DFT results

HSE06 gives Mg3Zn5S5Se3 (space group P3m1) a computed band gap of 2.64 eV.
HSE06 gives Ca₂OTe (space group #122) a computed band gap of 3.15 eV.
BEEF-vdW predicts that wurtzite BAs (space group #186) (+1% biaxial strain parallel to (10-10), zero out-of-plane strain) has a computed band gap of 1.18 eV. In experiments on unstrained BAs (zincblende, F-43m), the band gap is 1.82 eV.
PBE0 gives HgZn₅Se₆ (space group #156) a computed band gap of 1.96 eV.
r2SCAN predicts that InAlS₂ (space group #15) has a computed band gap of 0.86 eV.
GLLB-SC gives MgB₂GeN₄ (space group #121) (ε = +2.4% along [100], all other strain components zero) a computed band gap of 5.40 eV.
HSE06 gives In₇PAs₅Sb (space group #160) a computed band gap of 0.00 eV.
HSE06 predicts that CaAl3Zn (space group I4mm) (on the lattice of CaMg3Zn) has a computed band gap of 0.00 eV.
HSE06 gives GeSe₂ (space group #122) (biaxial ε∥ = +1.5%, (110) plane) a computed band gap of 2.63 eV. When unstrained GeSe2 (amorphous) is measured, the optical gap is 2.24 eV (298 K, approximate).
HSE06 predicts that Ca₃GeO (space group #74) (cell parameters taken from Ca₃SiO) has a computed band gap of 0.60 eV. Experimentally, Ca3GeO (Imma) has an optical gap of 0.8 eV (from a Tauc plot for a direct gap, at room temperature, by diffuse reflectance, on a pressed powder).
r2SCAN predicts that Ba₂OTe (space group #129) (cell parameters taken from Sr₂OTe) (remark: doubtful: two programs disagree under PBEsol) has a computed band gap of 1.81 eV. Measurements on unstrained Ba2OTe (P4/nmm) find an optical gap of 3.0 eV (approximate value).
AM05 predicts that Hg3ZnTe4 (space group Amm2) (at 2 GPa) has a computed band gap of 0.00 eV.
r2SCAN gives A15 Nb₃Sn (uniaxial [111] strain of +1%) a computed band gap of 0.00 eV. Experimentally, unstrained Nb3Sn (A15, Pm-3n) has a band gap of 0 eV (a metal, no gap).
HSE06 predicts that Mg₅ZnO₆ (space group #164) (biaxial ε∥ = +0.75%, (0001) plane) has a computed band gap of 5.29 eV.
HSE06 gives MgYLu₂O (space group #123) a computed band gap of 0.00 eV.
rVV10 gives TiSn2Se6 (space group C2/m) (-2% biaxial strain in the (001) plane) a computed band gap of 0.00 eV.
r2SCAN+D3(BJ) predicts that As₄S₃O (space group #1) has a computed band gap of 0.52 eV.
HISS+SOC gives MgTe₂ (space group #58) a computed band gap of 1.76 eV.
DD-r2SCANH predicts that BaGeAs₂O₈ (space group #12) has a computed band gap of 7.05 eV.
DD-r2SCANH predicts that 2H-WSe2 (space group P63/mmc) has a computed band gap of 1.52 eV. Experiment gives it a band gap of 1.2 eV (indirect).
r2SCAN gives Cd₃Zn₂S₄Se (space group #160) a computed band gap of 1.23 eV.
PBEsol gives Sc₂CdO₄ (space group #160) (cell parameters taken from Sc₂ZnO₄) a computed band gap of 2.41 eV.
HSE06 gives Au₂HgSnS₃Te (space group #8) (remark: doubtful) a computed band gap of 0.37 eV.
HSE06 predicts that chalcostibite CuSbS₂ has a computed band gap of 1.60 eV. As measured, it has a band gap of 1.5 eV (direct, p-type).
LAK gives Mo (space group Im-3m) (+3% uniaxial strain along [001], other dimensions held) a computed band gap of 0.00 eV. When unstrained Mo (Im-3m) is measured, the band gap is 0 eV (a metal, no gap).
HSE06 predicts that Ga₄P₂AsSb (space group #111) has a computed band gap of 1.04 eV.
PBE0 predicts that K₂ZrClI₃Br₂ (space group #8) (remark: doubtful: this method may have relaxed the cell to another structure than the given one) has a computed band gap of 3.70 eV.
evGW@r2SCAN predicts that Al₅N₂P₃ (space group #160) has a computed band gap of 1.27 eV.
HSE06 gives CuIn₃P₂Se₂ (space group #115) a computed band gap of 0.89 eV.
DD-r2SCANH gives CsAcO₂ (space group #194) a computed band gap of 5.31 eV.
DD-RSH-CAM gives ZnInGaS₄ (space group #82) (cell parameters taken from ZnInGaSe₄) a computed band gap of 2.89 eV.
vdW-DF3-opt2 predicts that BaIrZnIn (space group #160) has a computed band gap of 0.00 eV.